Simulation summary

formula	symmetry	case	experiment	functional	remark	result
Ag₅SnSb	P4/mmm	-	-	DFT (PBEsol)	-	density of states within about 0.2 eV of the Fermi energy 0.284 states/eV per atom
ordered PtSe₀.₅S₀.₅	Fmmm	under uniaxial strain of -0.75% in the [100] direction	-	DFT (PBEsol)	-	calculated energy band gap 0.22 eV
Fe₅Sn	Cmmm	-	-	r²SCAN+rVV10	doubtful: it includes the strain energy of another functional's geometry	ΔH_f 0.08 eV atom⁻¹
Ba₂SbBr	P4/mmm	constrained to the Sr₂SbBr lattice	-	AM05	-	density of states within about 0.2 eV of the Fermi energy 0.093 states/eV per atom
CsRbK₂S₂	P4mm	-	-	PET-MAD-S 1.6 (machine-learned potential)	-	ΔH_f -1.26 eV atom⁻¹
Mn2CSb	P63/mmc	-	-	DFT (r2SCAN)	without LO-TO splitting	maximum zone-center phonon frequency (no LO-TO splitting) 552 1/cm
SrMg₄Sc	F4̄3m	under uniaxial strain of +2.4% in the [110] direction	-	BEEF-vdW	-	density of states within about 0.2 eV of the Fermi energy 0.878 states/eV per atom; strain energy 2.611 meV per atom; longitudinal stress in uniaxial tension (+) or compression (−) 1.204 GPa
MgZn3Zr4Rh4	I4mm	-	-	DFT (PBEsol)	-	min. optical phonon freq. at Γ (imag. as negative) 59.90 1/cm
Cu₂In₂Te₃S	C2	-	-	DFT (r2SCAN)	-	ΔH_f -0.42 eV atom⁻¹
PtNiCu₂	Pmm2	-	-	DFT-LDA	-	density of states within about 0.4 eV of the Fermi energy 1.159 states/eV per atom; spin polarization near the Fermi level -4.04 %; maximum site-projected spin moment 0.068 μ_B
TiAuSi₂	P4/mmm	-	-	hybrid DFT (HSE06)	doubtful: the cell is unstable against strain in DFT	stiffness matrix element C11 148.3 GPa; stiffness matrix element C12 186.9 GPa; stiffness matrix element C13 103.3 GPa; stiffness matrix element C33 237.0 GPa; stiffness matrix element C44 23.80 GPa
ZnN₆	C2	under uniaxial strain of +1% in the [100] direction	-	DFT (PBEsol)	-	strain energy 0.081 meV per atom; longitudinal stress in uniaxial tension (+) or compression (−) 0.196 GPa
V₂InN	P6₃/mmc	-	-	DFT (PBEsol)	-	stiffness matrix element C33 287.1 GPa; stiffness matrix element C44 102.7 GPa; Poisson's ratio (Hill) 0.273; aggregate compressional wave velocity V_P 6.275 km s⁻¹; speed of sound (shear waves, polycrystal) 3.507 km s⁻¹; elastic-constant Debye temperature T_D 497.0 K
Ba₃CaFeRuO₉	P3m1	-	-	SCAN	doubtful: it includes the strain energy of another functional's geometry	ΔH_f -2.44 eV atom⁻¹
A15 Mo₃Sn	Pm3̄n	-	-	r²SCAN+SOC	-	ΔH_f 0.05 eV atom⁻¹
Zr₆Ti₄AgAu	I4/mmm	-	-	DFT (r2SCAN)	-	ΔH_f -0.09 eV atom⁻¹
ordered Cd₀.₈Hg₀.₂Se	R3m	at p = 2 GPa	-	PBEsol0+SOC	-	calculated minimum vertical band gap 1.458 eV
TlPN₂	Fd3̄m	-	-	PET-MAD-S 1.6 (machine-learned potential)	-	G_VRH 106.7 GPa; E_VRH 271.6 GPa; stiffness matrix element C11 285.0 GPa; stiffness matrix element C12 155.6 GPa; stiffness matrix element C44 149.2 GPa; Poisson's ratio (Hill) 0.272
In₂AlGaAs₂Sb₂	Pm	-	-	B3LYP	-	calculated minimum vertical band gap 0.516 eV
Ti₂W₇	P3̄m1	-	-	DFT (r2SCAN)	-	room-temperature resistivity 9.9 uOhm cm
La2InSbTe6	Cm	-	-	rVV10	-	calculated minimum vertical band gap 0.700 eV
Ta₇Pt	I4/mmm	-	-	MS1	-	density of states within about 0.2 eV of the Fermi energy 0.658 states/eV per atom
NaScCuAgCl₆	R3	-	-	DFT-LDA	doubtful: it includes the strain energy of another functional's geometry	ΔH_f -1.50 eV atom⁻¹
Al4CO4	Cmc21	+2% uniaxial strain along [010]	-	DFT (r2SCAN)	-	maximum distance from C to its first-shell neighbors 1.960 angstrom; mean strain normal to the load axis -0.519 %
Ru₂RhNiAl₄	Pmm2	-	-	hybrid DFT (HSE06)	-	elastic-constant Debye temperature T_D 577.2 K
Sc₃NiCu₂	Cmmm	(001) in-plane biaxial strain of +1.5%	-	DFT (PBEsol)	-	atomic volume 16.3 A^3/atom
Li₄CuAsBrCl	Imm2	-	-	r²SCAN+D3(BJ)	-	orientationally averaged effective hole mass (harmonic average) 0.915 m₀
ScAgW₂O₈	I4̄m2	at p = 7.5 GPa	-	DFT (PBEsol)	-	atomic volume 12.8 A^3/atom
In₂BP₃	I4̄m2	-	-	LAK	-	orientationally averaged effective hole mass (harmonic average) 0.230 m₀
BaO₄Br₂	Ccce	-	-	DFT (r2SCAN)	-	lattice parameter along the a axis 6.411 angstrom; cell parameter along the b axis 13.46 angstrom; length of lattice vector c 6.276 angstrom; volumetric mass density 4.430 g/cm³; average nearest-neighbour interatomic distance 1.878 angstrom; average nearest-neighbor distance around Br (CN = 2) 1.729 angstrom
zinc-blende CdTe	F-43m	-0.5% uniaxial strain along [111]	unstrained CdTe (F-43m): volume 34.01 Å³/atom (diffraction)	Stillinger-Weber (force field)	-	atomic volume 33.9 A^3/atom
LiCu₃	Pm3̄m	+1.2% [110]/[001] shear strain	-	hybrid DFT (HSE06)	-	calculated energy band gap 0.00 eV